First-principles data

With DFT (PBE), we obtain for cubic Laves phase Pt2La a cell volume per atom of 20 Å³/atom. As measured, it has a volume of 19.58 Å³/atom (diffraction). With r2SCAN meta-GGA, we obtain for In4AsSb3 in P-43m, no. 215 a cell volume per atom of 33 Å³/atom. With GFN1-xTB (tight binding), we obtain for titanium nitride (TiN) (+1% uniaxial strain along [110], other dimensions held) a strain-induced change in total energy of 1.231 meV per atom and a σ_uniaxial (tensile > 0) of 3.636 GPa. With RPBE, we obtain for AgLi2Sb in Fm-3m, no. 225 (remark: doubtful: differences from other cells or methods may come from unequal k-meshes, smearings or other settings) a frequency of the lowest Γ-point optical mode (negative values denote imaginary frequencies) of 62.61 1/cm. Calculations on Cu2Co3 in C2/m, no. 12 (+1.6% biaxial strain in the (100) plane) with AM05 yield a DOS near E_F (about ±0.2 eV) of 1.088 states/eV per atom, an electron spin polarization in an energy window around E_F of -68.71 %, a maximum local spin moment of 1.560 μB, a strain-induced change in total energy of 4.086 meV per atom and a mean in-plane normal stress in the tension-positive convention of 3.574 GPa. Calculations on ZrHfGe2O8 in C2/m, no. 12 with DFT (PBEsol) yield a bulk modulus B of 147 GPa. With DFT (PBE), we obtain for PbSi4C5 in P3m1, no. 156 an E_form of 0.2 eV atom⁻¹. With r²SCAN+rVV10, we obtain for hcp gold a cell volume per atom of 17 Å³/atom. In experiments on it, the volume is 17.77 Å³/atom (diffraction). With DFT (PBEsol), we obtain for Ga4Mn in Im-3m, no. 229 an E_form of -0.2 eV atom⁻¹. Calculations on a sheet of InGaSe2 (+1% biaxial strain in its plane) with MACE-MPA-0 (machine-learned potential) (remark: without LO-TO splitting) yield an ω_max(Γ) of 245 1/cm. Calculations on cubic ScPb2TaO6 in Fm-3m with PBEsol0 yield a computed minimum direct energy gap of 4.693 eV. With DFT (PBEsol), we obtain for Ti2CSn MAX phase (+0.8% biaxial strain in the (0001) plane) (remark: without LO-TO splitting) an ω_max(Γ) of 618 1/cm.